Task: estimate the revPBE result for WMoSi (space group P3m1) (remark: doubtful: it includes the strain energy of another functional's geometry).
Answer: formation energy 0.22 eV per atom

Task: estimate the PBE result for tetragonal HfTlAlBi₂ (space group P4̄m2).
Answer: near-Fermi-level density of states (DOS, window half-width ≈ 0.2 eV) 0.733 states/eV per atom

Q: What does LDA give for trigonal HfTi₂MoN₄ (space group P3m1) (at p = 4.5 GPa)?
A: The near-Fermi-level density of states (DOS, window half-width ≈ 0.2 eV) is 0.578 states/eV per atom.

Q: What does PET-MAD-S 1.6 (machine-learned potential) give for thortveitite (Sc2Si2O7) (space group C2/m) (+1% biaxial strain in the (001) plane)?
A: The cell volume per atom is 11.6 Å3/atom.
As measured, unstrained Sc2Si2O7 (C2/m) has a volume of 11.47 Å³/atom (diffraction).

Q: What does r2SCAN give for δ-zirconium dihydride (remark: doubtful: the cell is unstable against strain in DFT)?
A: The c11 is 77.15 GPa, the c12 is 170.4 GPa and the c44 is -48.53 GPa.

Task: estimate the PBE result for zircon-type hafnium silicate (remark: without LO-TO splitting).
Answer: highest Γ-point phonon frequency 979 1/cm
When HfSiO4 (I41/amd) is measured, the highest zone-centre phonon is 1018 cm⁻¹ (Raman spectroscopy).

Task: estimate the r2SCAN result for trigonal B₂Al₄N₃Sb₃ (space group P3m1).
Answer: near-Fermi-level density of states (DOS, window half-width ≈ 0.4 eV) 0.243 states/eV per atom

Q: What does PBE give for tetragonal HfZr₂TiO₈ (space group P4̄m2)?
A: The length of lattice vector a is 3.564 Å, the unit-cell edge length c is 10.52 Å, the ρ is 6.674 g cm⁻³ and the average distance from each atom to its closest neighbor is 2.032 Å.

Q: What does PBE0@PBE give for triclinic Hf₃ZrO₈ (space group P1) (ε_biax = +1.5% in the (001) plane, all other strains zero)?
A: The computed minimum direct energy gap is 7.040 eV.

Task: estimate the PBE result for tetragonal BaCaRu₂O₆ (space group P4/mmm).
Answer: DOS spin polarization near EF 1.65 % and maximum site-projected spin moment 1.138 μ_B

Task: estimate the TPSS result for hexagonal WMo₆C₇ (space group P6̄m2).
Answer: near-Fermi-level density of states (DOS, window half-width ≈ 0.4 eV) 0.213 states/eV per atom

Q: What does PBE+U give for triclinic V₄Al₆O₁₅ (space group P1)?
A: The formation energy is -2.91 eV per atom.